Ba3 O9 Ti2 Zr1 in Amm2, orthorhombic (+2% biaxial strain in the (100) plane) was studied in WC, where its theoretical E$_g$ equals 2.76 eV.
Experimentally, Si (P63/mmc) has a band gap of 1.2 eV (4-layer polytype, optical transmission). lonsdaleite Si was studied in HSE06, where its theoretical E$_g$ equals 1.00 eV.
Within PBE, Te3 V2 in R-3, rhombohedral (-2% biaxial strain in the (0001) plane) is found to have a theoretical E$_g$ of 0.00 eV.
Al3 In1 N6 Sc2 in Cm, monoclinic (-1.5% biaxial strain in the (001) plane) was studied in PBEsol, where its theoretical E$_g$ equals 1.66 eV.
Within r2SCAN+D3(BJ), ordered In$_{0.75}$Al$_{0.25}$N in R3m, rhombohedral (-3% biaxial strain in the (10-10) plane) is found to have a theoretical E$_g$ of 0.48 eV.
Within LDA, N2 Si1 Zn1 in P3m1, trigonal is found to have a theoretical E$_g$ of 0.72 eV.
Ge2BiSbTeSe4 in Cm (-3.6% biaxial strain in the (100) plane) was studied in PBE, where its theoretical E$_g$ equals 0.20 eV.
Si4 Ta1 V1 in Amm2, orthorhombic was studied in r2SCAN, where its theoretical E$_g$ equals 0.00 eV.